{"formula": "monoclinic Cu3PS4", "sg": "No. 7", "xc": "PBE+D3", "remark": "doubtful: it includes the strain energy of another functional's geometry", "E − E(Pmn21 ordering) [meV per atom]": 138.4}
{"formula": "monoclinic SnGeS2", "sg": "No. 8", "xc": "DFT-LDA", "avg. NN distance at the S site (6 neighbors) [Å]": 2.760}
{"formula": "tetragonal AlInP2", "sg": "No. 115", "case": "(001) plane strained biaxially by +1%", "xc": "GLLB-SC", "computed lowest direct bandgap [eV]": 2.790, "observed": "Al0.5In0.5P (alloy, F-43m): smallest direct gap = 2.69 eV (film, 5 K)"}
{"formula": "trigonal MoTi3S7Se", "sg": "No. 156", "case": "uniaxial strain ∥ [11-20]: +3.6%", "xc": "PBE+D3(BJ)", "cell volume per atom [Å^3/atom]": 18.6}
{"formula": "tetragonal Zr2HfSiO8", "sg": "No. 121", "case": "with the lattice vectors of HfZr2TiO8", "xc": "optB88-vdW", "computed lowest direct bandgap [eV]": 4.239}
{"formula": "trigonal GeTiO4", "sg": "No. 164", "case": "ordered, space group P-3m1, 25% unlike pairs", "xc": "LDA+U", "remark": "doubtful: it includes the strain energy of another functional's geometry", "E − E(P-6m2 ordering) [meV per atom]": 36.82}
{"formula": "orthorhombic MoTi", "sg": "No. 65", "xc": "PET-OMat-S (machine-learned potential)", "lowest optical phonon frequency at Γ (imaginary shown as negative) [cm⁻¹]": 176.0}
{"formula": "cubic SnMn2V", "sg": "No. 225", "xc": "MACE-MPA-0 (machine-learned potential)", "formation energy per atom [eV/atom]": -0.05}
{"formula": "alpha-GeTe", "sg": "R3m", "case": "+3% biaxial strain in the (0001) plane, other dimensions held", "xc": "MACE-MPA-0 (machine-learned potential)", "remark": "without LO-TO splitting", "highest Γ-point phonon frequency [cm⁻¹]": 144, "observed": "unstrained GeTe (rhombohedral, R3m): highest zone-centre phonon = 122 cm⁻¹ (A1 mode, Raman)"}
{"formula": "tetragonal ZrHfCd2O6", "sg": "No. 123", "xc": "GGA-PBEsol", "computed E_gap [eV]": 0.00}
{"formula": "monoclinic Ti3HfSi4", "sg": "No. 6", "case": "(001) plane strained biaxially by +3%, remaining dimensions unchanged", "xc": "r²SCAN", "mean distance to the closest neighbouring atom [Å]": 2.557, "minimum first-shell distance around Ti [Å]": 2.613, "maximum first-shell Ti–neighbour separation r_max [Å]": 2.850}
{"formula": "SnSiC2", "sg": "P-4m2", "case": "+2.4% biaxial strain in the (001) plane", "xc": "GW (G₀W₀@PBE)", "computed lowest direct bandgap [eV]": 2.499}
{"formula": "monoclinic W3TeO12", "sg": "No. 8", "case": "at 5 GPa", "xc": "r²SCAN", "cell volume per atom [Å^3/atom]": 13.4}
{"formula": "rhombohedral Al2Sc3N5", "sg": "No. 166", "case": "(0001) plane strained biaxially by -3%", "xc": "PET-OMat-S (machine-learned potential)", "cell volume per atom [Å^3/atom]": 9.8}
{"formula": "orthorhombic Mo3Ge2Si4", "sg": "No. 42", "xc": "r²SCAN", "computed E_gap [eV]": 0.00}
{"formula": "monoclinic AlGa3O6", "sg": "No. 8", "case": "at 2.5 GPa", "xc": "rVV10", "computed lowest direct bandgap [eV]": 2.463, "observed": "Al0.5Ga1.5O3 (alloy, monoclinic beta, C2/m): band gap = 5.15 eV (film, XPS energy loss onset)"}
{"formula": "Si2GeSn", "sg": "R3m", "xc": "GGA-PBEsol", "lattice parameter a [Å]": 4.064, "lattice constant c [Å]": 20.11, "mass per unit volume [g cm⁻³]": 4.288, "mean distance to the closest neighbouring atom [Å]": 2.446}
{"formula": "tetragonal PbSi9", "sg": "No. 82", "case": "shear strain of +5.4% between the [110] and [001] directions", "xc": "GGA-PBEsol", "remark": "doubtful: the gap is so narrow that the bands may be crossed or inverted", "computed E_gap [eV]": 0.03}
{"formula": "beta-Ge3N4", "xc": "revPBE", "remark": "without LO-TO splitting", "highest Γ-point phonon frequency [cm⁻¹]": 849, "observed": "Ge3N4 (Fd-3m): highest zone-centre phonon = 856 cm⁻¹ (powder, Raman spectroscopy)"}
{"formula": "NbTiCSi", "sg": "P4/mmm", "xc": "GGA-PBE", "mass per unit volume [g cm⁻³]": 5.486, "mean distance to the closest neighbouring atom [Å]": 2.366, "lattice parameter a [Å]": 3.346, "lattice constant c [Å]": 4.890, "avg. NN distance at the Ti site (6 neighbors) [Å]": 2.392}
{"formula": "CsCl-type RuSi", "sg": "Pm-3m", "case": "+2.4% shear strain between [001] and [110]", "xc": "r²SCAN", "remark": "without LO-TO splitting", "highest Γ-point phonon frequency [cm⁻¹]": 265}
{"formula": "monoclinic Si3GeC2", "sg": "No. 9", "case": "(001) plane strained biaxially by -1.2%", "xc": "r²SCAN", "computed lowest direct bandgap [eV]": 0.390}
{"formula": "monoclinic NiCoRu2", "sg": "No. 10", "xc": "WC", "mean density of states in a window of roughly ±0.2 eV centred on EF [states/eV per atom]": 1.653, "Fermi velocity averaged over the Fermi surface [10⁵ m/s]": 2.300, "spin polarisation in the vicinity of the Fermi level [%]": -18.22, "largest local magnetic moment (spin contribution) [Bohr magnetons]": 1.691}
{"formula": "Fe2Se3O9", "sg": "P63/m", "case": "-1.5% uniaxial strain along [0001]", "xc": "r²SCAN", "remark": "not the ground state", "lattice parameter a [Å]": 7.928, "lattice constant c [Å]": 7.236, "mass per unit volume [g cm⁻³]": 4.154, "mean distance to the closest neighbouring atom [Å]": 1.737, "minimum first-shell distance around Se [Å]": 1.696, "maximum first-shell Se–neighbour separation r_max [Å]": 1.734, "observed": "unstrained Fe2Se3O9 (P63/m): a = 7.872, c = 7.326 Å (single crystal, single-crystal X-ray diffraction)"}
{"formula": "orthorhombic Sn2Si3Ge5", "sg": "No. 44", "case": "uniaxial strain ∥ [010]: +3%", "xc": "GFN1-xTB (tight binding)", "cell volume per atom [Å^3/atom]": 25.0}
{"formula": "LiVO2", "sg": "R-3m", "case": "-3% uniaxial strain along [0001]", "xc": "revPBE", "computed E_gap [eV]": 0.00}
{"formula": "hexagonal InCoNi", "sg": "No. 194", "case": "at 12 GPa", "xc": "GGA-PBE", "cell volume per atom [Å^3/atom]": 13.1}
{"formula": "orthorhombic NbTa2Si6", "sg": "No. 21", "xc": "optB88-vdW", "mean density of states in a window of roughly ±0.2 eV centred on EF [states/eV per atom]": 0.346}
{"formula": "brucite MgH2O2", "sg": "P-3m1", "xc": "r²SCAN+rVV10", "cell volume per atom [Å^3/atom]": 7.7, "observed": "volume = 8.15 Å³/atom (diffraction)"}
{"formula": "cubic perovskite LaScO3", "sg": "Pm-3m", "xc": "r²SCAN", "computed E_gap [eV]": 3.17, "observed": "LaScO3 (Pnma): band gap = 6.0 eV (onset of optical conductivity)"}
{"formula": "tetragonal ScSbO4", "sg": "No. 82", "xc": "r²SCAN", "computed E_gap [eV]": 4.36}
{"formula": "Si2CGe", "sg": "P-4m2", "case": "+1% uniaxial strain along [110]", "xc": "GGA-PBE", "cell volume per atom [Å^3/atom]": 15.5}